First-principles data

Task: estimate the DFT-PBE result for WTiO4 (space group #31) (strained +1.2% in shear between [010] and [001]).
Answer: E_strain 1.136 meV atom⁻¹ and shear stress τ 2.724 GPa

Q: What does SevenNet-0 (machine-learned potential) give for LiMn6In3Sb3 (space group #187)?
A: The G_Hill is 22.68 GPa, the VRH Young's modulus is 60.86 GPa, the second-order elastic constant C11 is 88.75 GPa, the second-order elastic constant C12 is 67.38 GPa, the second-order elastic constant C13 is 31.31 GPa and the second-order elastic constant C33 is 139.6 GPa.

Task: estimate the PET-OMat-S (machine-learned potential) result for ZrHfO4 (space group P-4m2) (+2% biaxial strain in the (001) plane, other dimensions held).
Answer: lowest optical phonon frequency at Γ (imaginary shown as negative) -30.47 cm^-1

Q: What does DFT-PBE give for TaVS5 (space group #107) (under 6 GPa)?
A: The V/N is 26.7 Å³/atom.

Task: estimate the SCAN result for Sc3CdC (space group #221).
Answer: formation energy -0.63 eV/atom

Task: estimate the HSE06@PBE result for BaPbSn2O6 (space group #38) (+3% (001) biaxial strain, out-of-plane dimension fixed).
Answer: calculated Eg^dir 1.996 eV

Q: What does MACE-MPA-0 (machine-learned potential) give for Au4CuAl5 (space group P-6m2) (remark: doubtful: it relaxed to a cell whose proportions differ from the given one's by over 8%)?
A: The formation energy is -0.23 eV/atom.

Q: What does DFT (r2SCAN) give for Ta2Al3C4 (space group #194)?
A: The V/N is 11.1 Å³/atom.

Task: estimate the LAK result for WAsF (space group #187).
Answer: electronic density of states near the Fermi level (within about 0.2 eV) 0.706 states/eV per atom

In experiments on unstrained Ni2MnGa (L2_1, Fm-3m), the ordered moment is 3.86 μB (for Mn).
Q: What does DFT-PBEsol give for L21 Ni2MnGa (+4.5% (111) biaxial strain, out-of-plane dimension fixed)?
A: The electronic density of states near the Fermi level (within about 0.2 eV) is 0.717 states/eV per atom, the ⟨vF⟩ is 4.169 10⁵ m/s, the spin polarization P close to the Fermi level is -33.57 %, the largest on-site spin moment is 3.353 μB, the E_strain is 57.17 meV atom⁻¹ and the average in-plane stress (σxx + σyy)/2 (tensile > 0) is 15.51 GPa.

Q: What does DFT-PBEsol give for TlBiCl4 (space group #65)?
A: The V/N is 34.4 Å³/atom.

Q: What does DFT-PBEsol give for Pb2ZrTiO6 (space group Pmm2) (+1.5% biaxial strain in the (001) plane) (remark: doubtful: the cells may differ in a second way, such as a distortion that only some of them made, so their differences needn't come from the stated change)?
A: The average nearest-neighbor distance is 2.015 Å, the d_min(Ti–first shell) is 1.807 Å, the maximum distance from Ti to its first-shell neighbors is 2.251 Å and the strain along the (001) plane normal is -2.469 %.

Task: estimate the DFT (LDA) result for ordered Si0.5Ge0.5 (space group #44) (remark: doubtful: it includes the strain energy of another functional's geometry).
Answer: formation energy 0.02 eV/atom

Q: What does DFT-PBEsol give for Sn2OF5 (space group #12)?
A: The formation energy is -2.31 eV/atom.

Task: estimate the DFT-PBE result for B3As2Sb (space group #44) (in the B3P2Sb lattice).
Answer: G_Hill 125.1 GPa, VRH Young's modulus 307.4 GPa, Poisson's ratio (Voigt–Reuss–Hill average) 0.228, aggregate compressional wave velocity VP 7.594 km s⁻¹ and shear sound speed (polycrystalline) 4.506 km s⁻¹

Q: What does PBE+D3(BJ) give for VWSe4 (space group #187)?
A: The magnetization M is 0.14 μ_B/atom.

In the lab, LaLuO3 (Pnma) shows an optical gap of 5.6 eV (at an unstated temperature, on a single crystal).
Task: estimate the HSE06@PBE result for lanthanum lutetium oxide (space group #156).
Answer: calculated band-gap energy 6.03 eV

Q: What does vdW-DF-cx give for LaYAl2Se6 (space group #155)?
A: The formation energy is -1.37 eV/atom.

Experiment gives BN (P63/mmc) a formation enthalpy of -254.4 kJ/mol (hexagonal, 298 K).
Q: What does PET-OMat-S (machine-learned potential) give for h-BN (space group P63/mmc) (started as P63/mmc) (remark: doubtful: it includes the strain energy of another functional's geometry)?
A: The formation energy is -1.31 eV/atom.

Task: estimate the DFT-PBE result for fluorite-type PtAl2 (space group Fm-3m) (-1% biaxial strain in the (001) plane).
Answer: lowest optical phonon frequency at Γ (imaginary shown as negative) 232.2 cm^-1

Task: estimate the rev-vdW-DF2 result for As3AlB2N6 (space group #38) (remark: doubtful).
Answer: electronic density of states near the Fermi level (within about 0.4 eV) 0.251 states/eV per atom

Task: estimate the DFT-PBEsol result for ordered Ta0.5Nb0.5O2 (space group #65).
Answer: V/N 11.7 Å³/atom

Q: What does DFT (LDA) give for GaB5As6 (space group #25)?
A: The calculated Eg^dir is 0.387 eV.

Q: What does Stillinger-Weber (force field) give for CdHgSTe (space group #156) ((0001) biaxial strain, ε = -0.8%) (remark: without LO-TO splitting)?
A: The highest optical phonon frequency at Γ is 332 cm^-1.

Task: estimate the DFT-PBE result for Li6BiAs (space group #123).
Answer: harmonic average of the effective mass of holes over crystal directions 0.269 m₀, G_Hill 25.97 GPa, VRH Young's modulus 61.64 GPa, second-order elastic constant C11 83.88 GPa and second-order elastic constant C12 -10.71 GPa

Task: estimate the PBE+U result for Zn4CrGaO7 (space group P63/mmc).
Answer: magnetization M 0.23 μ_B/atom

Task: estimate the DFT-PBEsol result for Sn3GeSi2N8 (space group Pm) (-1.2% biaxial strain in the (001) plane).
Answer: lattice parameter a 8.134 Å, unit-cell parameter b 3.138 Å, lattice parameter c 8.290 Å, mass per unit volume 5.356 g/cc, average nearest-neighbor distance 1.839 Å and d_min(Sn–first shell) 1.986 Å

Task: estimate the PET-OMat-S (machine-learned potential) result for MgCd2ZnTe4 (space group #82) ((001) biaxial strain, ε = -1%).
Answer: E_strain 0.911 meV atom⁻¹ and average in-plane stress (σxx + σyy)/2 (tensile > 0) -0.427 GPa

Task: estimate the PBE+U result for Sr3TiV2O9 (space group #164).
Answer: V/N 12.5 Å³/atom

Q: What does DFT (r2SCAN) give for V12AlSn3 (space group #47) (under 5 GPa)?
A: The lattice parameter a is 4.871 Å, the unit-cell parameter b is 4.887 Å, the lattice parameter c is 9.637 Å, the mass per unit volume is 7.199 g/cc, the average nearest-neighbor distance is 2.456 Å and the d_min(V–first shell) is 2.246 Å.

Q: What does DFT-PBE give for Fe2RhAl (space group #123)?
A: The electronic density of states near the Fermi level (within about 0.2 eV) is 0.714 states/eV per atom, the ⟨vF⟩ is 2.957 10⁵ m/s, the spin polarization P close to the Fermi level is 37.38 % and the largest on-site spin moment is 2.175 μB.

Task: estimate the MACE-MPA-0+D3(BJ) (machine-learned potential) result for ordered Ge0.25Si0.75O2 (space group #5) ((001) biaxial strain, ε = +1%).
Answer: E_strain 0.540 meV atom⁻¹ and average in-plane stress (σxx + σyy)/2 (tensile > 0) 0.594 GPa